crystal; symmetry; system; functional; remark; result; lab value
IrAgCu₂Al₄; #156; neutral Al antisite on the Ir site, 32-site supercell; HSE06 hybrid DFT; -; DOS near E_F (about ±0.4 eV) 0.216 states/eV per atom; -
MgZnAgF₅; #36; -; DFT (PBEsol); doubtful; direction-averaged hole mass m_h (harmonic mean) 4.187 m_e; -
Mg₃ZnAl₃; #176; -; r2SCAN meta-GGA; -; theoretical E_g 0.00 eV; -
ordered InP₀.₅Sb₀.₅(110) slab; #122; 8.8-Å-thick slab; HSE06 hybrid DFT; -; electron affinity χ 3.66 eV; -
YBiO3; R3c; -; HSE06 hybrid DFT; -; "a 6.055 angstrom; lattice constant c 15.20 angstrom"; -
FePdNi(100) slab; #107; 3.9-Å-thick slab; PBEsol+DMFT; -; theoretical E_g 0.00 eV; -
Ba₅Mg₄Ga; -; (110) thin film, ~9 Å slab cut parallel to {110} of the cubic parent structure, with Sn occupying the outermost Ga sites; DFT (PBEsol); -; DOS near E_F (about ±0.2 eV) 1.064 states/eV per atom; -
BaZnGa; #194; -; vdW-DF3-opt1; -; DOS near E_F (about ±0.4 eV) 0.849 states/eV per atom; -
WMo₂Cr; #99; -; r2SCAN+rVV10; -; E_form 0.11 eV/atom; -
Ga₂CrAlO₆; #146; -; DD-RSH-CAM; -; theoretical E_g 6.71 eV; -
Sc₃Pd₂Cu(101̄0) slab; #164; 11.9-Å-thick slab; r2SCAN meta-GGA; -; electron work function 3.33 eV; -
Ca₆CuPd₂Au₃; #65; -; HSE06 hybrid DFT; -; bulk modulus B 48 GPa; -
ordered ZrTa₁.₅Nb₀.₅N; #99; -; DFT (PBEsol); -; "DOS near E_F (about ±0.4 eV) 0.648 states/eV per atom; ZrNb₂N–ZrTa₂N mixing energy (P4/nmm endmembers as reference) -1.592 meV per atom"; -
HfPd₈Al₂; #71; -; DFT (PBEsol); -; DOS near E_F (about ±0.4 eV) 0.348 states/eV per atom; -
ordered Cd₀.₇₅Hg₀.₂₅Te; #38; substitutional In impurity at the Hg site, site fraction 1/4; OFR2; doubtful: it includes the strain energy of another functional's geometry; substitution energy -0.01 eV; -
Cu₃SbSe₄; #121; substitutional Ga impurity at the Cu site (site 2 of 2), site fraction 1/12; r2SCAN meta-GGA; -; "a 5.702 angstrom; lattice constant c 11.36 angstrom; average distance from the dopant site to its 4 nearest neighbors 2.453 angstrom; change in average atomic volume 1.992 %"; -
AgBSe₂; #1; -; HSE06 hybrid DFT; -; "theoretical largest energy gap near the Fermi level 1.813 eV; theoretical highest occupied to lowest unoccupied eigenvalue gap 1.813 eV"; -
Pd₃Ag(111) slab; #221; 4.5-Å-thick slab; r2SCAN meta-GGA; -; "mean NN distance 2.746 angstrom; vertical distance between the film's topmost and bottommost nuclei 2.521 angstrom; minimum distance between any two atoms 2.728 angstrom"; -
SrBiSe₂F; #129; -; PET-MAD-S 1.6+D3(BJ) (machine-learned potential); -; mean atomic volume 24.8 Å³/atom; -
tetragonal Pt₃Al; #127; substitutional Co impurity at the Al site, site fraction 1/8; DFT (PBEsol); -; substitution energy 3.16 eV; -
Ti₅MoCu₂(100) slab; #139; 8.9-Å-thick slab; r2SCAN meta-GGA; -; DOS near E_F (about ±0.2 eV) 1.339 states/eV per atom; -
YPd₂Sn(110) slab; #225; 9.5-Å-thick slab; mBEEF; -; DOS near E_F (about ±0.2 eV) 0.587 states/eV per atom; -
Ca₄ZnAl(110) slab; #123; 10.4-Å-thick slab; r2SCAN meta-GGA; -; electron work function 2.96 eV; -
ordered In₀.₇₅Ga₀.₂₅P; #115; -; HSE06 hybrid DFT; -; "theoretical largest energy gap near the Fermi level 1.550 eV; theoretical highest occupied to lowest unoccupied eigenvalue gap 1.550 eV"; In0.75Ga0.25P (P63mc): band gap 1.6 eV (nanostructure, 10 K, photoluminescence assigned to band-to-band emission)
Ti₄Co₃(0001) slab; #176; 10.5-Å-thick slab; vdW-DF-cx; -; theoretical E_g 0.00 eV; -
K₂NaNbO₄; #82; substitutional Sr impurity at the K site (site 2 of 2), site fraction 1/10; rMGGAC; -; "theoretical largest energy gap near the Fermi level 4.500 eV; theoretical highest occupied to lowest unoccupied eigenvalue gap 0.000 eV"; -
SrRuGa(101) slab; #129; 15.1-Å-thick slab; HSEsol; -; electron work function 3.76 eV; -
tetragonal BaWO₄; -; substitutional Ce impurity at the Ba site, site fraction 1/4; PBEsol+SOC; doubtful: the moment doesn't fit the electron count, so bands are partly filled on this k-mesh; "net magnetic moment of the simulation cell (spin only) 1.877 Bohr magnetons; max. atomic spin moment m_s 1.004 Bohr magnetons; largest absolute orbital contribution to an atom's magnetic moment 1.003 Bohr magnetons"; -
BaPd₂Al₉; #191; substitutional Ni impurity at the Pd site, site fraction 1/4; PET-OMat-S (machine-learned potential); -; substitution energy 0.06 eV; -
Hf5S6Se2Te2; Cm; -; vdW-DF2; -; theoretical highest occupied to lowest unoccupied eigenvalue gap 0.116 eV; -
FeNiZn₂; #123; -; PET-OMat-S (machine-learned potential); without LO-TO splitting; highest optical phonon frequency at Γ 255 cm-1; -
Sr₃Ga₂Sn₃; #11; substitutional In impurity at the Sn site (9-fold site), site fraction 1/12; MACE-MPA-0+D3(BJ) (machine-learned potential); -; substitution energy 0.50 eV; -